r2SCAN predicts that Ag3Pt(112) in I4/mmm, tetragonal has a surface energy of 1.08 J m-2.
HSE06 predicts that WSnKCs4O3F9 in Pm, monoclinic has a calculated direct gap Eg^dir of 5.47 eV and a calculated Eg^SOC of 5.46 eV.
r2SCAN+rVV10 gives Rb2TeCl4(101) in I4/mmm, tetragonal a surface energy of 0.15 J m-2.
r2SCAN gives NiCaSi in Pnma, orthorhombic a density of 4.15 g/cc.
HSE06 gives CaSrBa2Li2Si2N6 in C2/c, monoclinic a calculated direct gap Eg^dir of 2.79 eV.
r2SCAN+rVV10 gives chalcopyrite BeCN2 a density of 3.35 g/cc and a cohesive energy Ec of 5.83 eV atom⁻¹.
r2SCAN predicts that wurtz-kesterite ZnAg2SiS4 has a V/N of 20.9 Å3/atom.
r2SCAN+rVV10 predicts that SiPSe in C2 has an E_f of -0.31 eV atom⁻¹.
HSE06 predicts that Ga18PdLa6Ca5O6S36 in P1, triclinic has an E_f of -1.55 eV atom⁻¹.
r2SCAN+rVV10 predicts that Sc15AuGe8Se32 in C2/m, monoclinic has a density of 4.67 g/cc, a formation energy with respect to competing phases of 103 meV per atom and a cohesive energy Ec of 4.61 eV atom⁻¹.
r2SCAN gives AlBeTlO4 in Pnma, orthorhombic a calculated bandgap energy of 1.91 eV.
r2SCAN predicts that NaSc2Mg2B6 in P-6m2 has a magnetic moment of 0.00 μB/atom.
HSE06 gives Sr5Ru8O24(O2)2 in P-1 a calculated direct gap Eg^dir of 1.90 eV.
r2SCAN predicts that a neutral carbon-site vacancy (v_C) in GaV4SiC2 in P-6m2, hexagonal (C-rich growth conditions) has a formation energy of 2.37 eV.
PBEsol predicts that BiPbV46 in P4/mmm, tetragonal has an E_f of 0.04 eV atom⁻¹.
r2SCAN gives Co2Mo2W3Sc4Li2Na in P4/mmm, tetragonal (remark: the magnetic order is undecided) a magnetic moment of 0.04 μB/atom.
r2SCAN gives KNb12C6O6 in P-31m a magnetic moment of 0.00 μB/atom.
r2SCAN predicts that Ca6GeO8 in Fm-3m has a K0 of 116 GPa.
r2SCAN predicts that AlGd3O in Pm-3m, cubic has a V/N of 21.9 Å3/atom.
r2SCAN gives Fe2Nb2GeSi(010) in Pmc21, orthorhombic a WF of 4.23 eV.
r2SCAN+rVV10 gives GaMg2NaTe4(010) in Pmn21, orthorhombic a surface energy of 0.35 J m-2.
r2SCAN+U+rVV10 predicts that the (100) surface of Mn13Ge2I24 in P1 has a surface energy of 0.11 J m-2.
r2SCAN gives Bi2Na3O6 in P2/c, monoclinic a formation energy with respect to competing phases of 36 meV per atom.
r2SCAN predicts that GaCa3As3 in Pnma, orthorhombic has a V/N of 24.6 Å3/atom.
r2SCAN gives Zr15CuBi16O56 in P1, triclinic a calculated bandgap energy of 0.31 eV.
a Pourbaix diagram (r2SCAN, with tabulated energies of ions and oxides) gives TcMo7Zn23CuN32 in P1, triclinic (pH: 7) a ΔG_pbx (pH 7, 1.23 V) of 2.38 eV atom⁻¹, a mole fraction of constituent elements other than O and H leached or evolved as gas at 1.23 V, pH 7 of 98 % and a Pilling–Bedworth ratio for the O-containing solids formed at pH 7 and 1.23 V of 0.0.
r2SCAN predicts that EuBi11O29S6F(1-10) in P1, triclinic has a surface energy of 0.32 J m-2.
r2SCAN gives Sc4CsS6 in C2/m, monoclinic a K0 of 54 GPa.
r2SCAN gives a neutral nitrogen-site vacancy (V_N) in Hf6ScMgLi7N12 in C2, monoclinic (N-rich growth conditions) a formation energy of 4.08 eV.
r2SCAN gives CrMgN2 in P63/mmc, hexagonal a V/N of 8.7 Å3/atom.
r2SCAN predicts that TcSi23O47F in P1, triclinic has a density of 2.74 g/cc, a formation energy with respect to competing phases of 51 meV per atom and a cohesive energy Ec of 6.37 eV atom⁻¹.
B3LYP gives Sn15ThSrBa15O48 in P1, triclinic a calculated bandgap energy of 3.03 eV.